First-principles data

| formula | symmetry | system | functional | remark | result | experiment |
|---|---|---|---|---|---|---|
| P63/mmc CuS(0001) on Pmc21 AlInN2(010) [wurtzite (10-10)] | - | - | r2SCAN+rVV10 with HSE06 band edges | this method failed a lab check: a barrier's change between two metals on one substrate | electron injection barrier 1.08 eV; hole injection barrier 1.44 eV | - |
| CaNbVIr2 | I-4m2, tetragonal | 193Ir Mössbauer parameters | r²SCAN | - | ΔE_Q(Ir) -4.11 mm/s; principal component of the electric field gradient at the iridium site -26.6 ×10²¹ V/m²; η of the EFG at Ir 0.08 | - |
| I-42d MgGeP2(101)/I-42d MgGeAs2(101) heterojunction, fit 2 | - | - | r2SCAN+rVV10 with dielectric-dependent hybrid r2SCAN band edges | this method missed its lab check | band offset VBM(film) − VBM(substrate) -0.58 eV; band offset CBM(film) − CBM(substrate) 0.00 eV | - |
| schafarzikite-type MnSb2O4 | - | - | r²SCAN | - | antiferromagnetic-to-paramagnetic transition temperature 72 K; molecular-field ordering temperature 131 K; Weiss constant θ -148 K; total magnon bandwidth W_mag 14 meV; fastest spin-wave speed 6.2 km s⁻¹; slowest magnon speed 4.4 km s⁻¹ | Néel temperature 55 K, Curie-Weiss temperature -190 K (from the magnetic susceptibility, on a polycrystal) |
| CrFe2Pt9 | P4/mmm, tetragonal | - | r2SCAN + spin-orbit coupling | - | magnetic anisotropy energy density 2.79 MJ/m³; magnetic anisotropy ΔE 1.0 meV per magnetic atom | - |
| Ba2RhHfO6 | Fm-3m | - | r²SCAN | - | spin-wave exchange stiffness D 646 meV Å²; exchange stiffness constant 1.9 pJ/m | - |
| HfCo2P2 | I4/mmm | - | r2SCAN + spin-orbit coupling | - | orbital magnetic moment of cobalt with spins along the a axis 0.022 μB | - |
| La6RuCl11 | C2/m, monoclinic | - | r2SCAN+rVV10 | - | distance to the convex hull 0.0 meV atom⁻¹; cohesive energy (E_coh) 5.02 eV per atom; mass density 4.41 g/cm3 | - |
| Ta3Fe8In | P3m1 | - | r2SCAN + spin-orbit coupling | - | magnetic anisotropy energy density 0.56 MJ/m³; magnetic anisotropy ΔE 0.072 meV per magnetic atom; anisotropy field B_a 1.2 T; magnetic hardness parameter √(K/(μ₀M_s²)) 0.73; BH_max limit 265 kJ/m³ | - |
| Rb6OBr3 | R-3c | - | r2SCAN+rVV10 | - | volume per atom 38.7 A^3/atom | - |
| TiCr2Co9 | R3m, rhombohedral | - | r2SCAN + spin-orbit coupling | - | magnetic anisotropy energy density -0.18 MJ/m³; magnetic anisotropy ΔE -0.014 meV per magnetic atom | - |
| Mg2HfO4 | C2/m, monoclinic | Al atom occupying a Hf lattice site, at the defect's most favorable μ limit | r2SCAN with HSE06 band edges | further charges may be stable | energy of formation for net charge 0 with the electron chemical potential at the VBM 2.17 eV; energy of formation for net charge -1 with the electron chemical potential at the VBM 3.75 eV | - |
| Cs2KMnCl6 | I4/mmm, tetragonal | - | r2SCAN+U+rVV10 | - | T_Curie 4.0 K; molecular-field ordering temperature 5.5 K; total magnon bandwidth W_mag 1.7 meV; spin-wave exchange stiffness D 6.0 meV Å²; exchange stiffness constant 0.03 pJ/m | - |
| CaFeIrC2 | Cm, monoclinic | - | r²SCAN | - | principal component of the electric field gradient at the iridium site 22.1 ×10²¹ V/m²; η of the EFG at Ir 0.46; modulus of the iridium nuclear quadrupole coupling e²Qq/h 436 MHz; highest ν_NQR(Ir) 226 MHz | - |
| Pb2HgSnBr8 | P2/m, monoclinic | - | r2SCAN+rVV10 | - | principal component of the electric field gradient at the mercury site 4.12 ×10²¹ V/m²; η of the EFG at Hg 0.89; modulus of the mercury nuclear quadrupole coupling e²Qq/h 38.5 MHz; highest ν_NQR(Hg) 21.7 MHz | - |
| Ca3YCo8P8 | P4/mmm, tetragonal | - | r2SCAN + spin-orbit coupling | - | yttrium orbital moment m_orb for S ∥ c 0.004 μB; orbital magnetic moment of yttrium with spins along the a axis 0.008 μB | - |
| YPt3Al9 | R32, rhombohedral | - | r²SCAN | - | average partial charge on platinum by Bader partitioning -4.93 e | - |
| La5O2NS4 | C2/m, monoclinic | vacancy on the N sublattice, at the defect's most favorable μ limit | r2SCAN with HSE06 band edges | further charges may be stable | energy of formation for net charge +1 with the electron chemical potential at the VBM -0.52 eV | - |
| Sr4RhGe | C2/c, monoclinic | - | r²SCAN | - | magnetic moment per atom 0.00 μB per atom | - |
| LaNiIrGe2 | P4/nmm, tetragonal | - | r²SCAN | - | principal component of the electric field gradient at the iridium site 6.21 ×10²¹ V/m²; η of the EFG at Ir 0.00; modulus of the iridium nuclear quadrupole coupling e²Qq/h 122 MHz; highest ν_NQR(Ir) 61.2 MHz | - |
| AgSO4 | P-1, triclinic | - | r2SCAN shifted to the HSE06 gap | - | refractive index at 589 nm 4.20 | - |
| MoPd2Au | P4/mmm, tetragonal | 197Au Mössbauer parameters | r²SCAN | - | ΔE_Q(Au) 1.12 mm/s; principal component of the electric field gradient at the gold site 10.6 ×10²¹ V/m²; η of the EFG at Au 0.00 | - |
| Cmcm ZrSi2(010) on R-3m Sb(0001) | - | - | r2SCAN+rVV10 | the work of separation and contact potential missed their lab checks | work of interfacial separation 1.37 J/m²; contact potential difference V_CPD 0.12 eV | - |
| LiSi2N3 | Cmc21, orthorhombic | - | r²SCAN | signs depend on the cell's orientation | electrooptic constant r42 0.12 pm/V; electrooptic constant r23 0.11 pm/V; electrooptic constant r51 -0.04 pm/V; electrooptic constant r13 -0.03 pm/V | - |